| Crystal | Symmetry | System | Functional | Remark | Highest phonon wavenumber at q = 0 (without LO–TO splitting) [1/cm] | experimental value |
|---|---|---|---|---|---|---|
| CoPt₂Ni | P2/m, #10 | +1.2% biaxial strain in the (001) plane | r²SCAN | without LO-TO splitting | 240 | - |
| RbScGeCl₆ | P312, #149 | - | r²SCAN | without LO-TO splitting | 305 | - |
| KLuO₂ | P6₃/mmc, #194 | +2.25% shear strain between [1-100] and [11-20] | PBEsol | without LO-TO splitting | 499 | - |
| nickel disulfide (NiS₂) | P-3m1, #164 | - | LDA | doubtful: it relaxed to a cell whose proportions differ from the given one's by over 8%; without LO-TO splitting | 354 | NiS2 (Pa-3): highest zone-centre phonon = 490 cm⁻¹ (Raman) |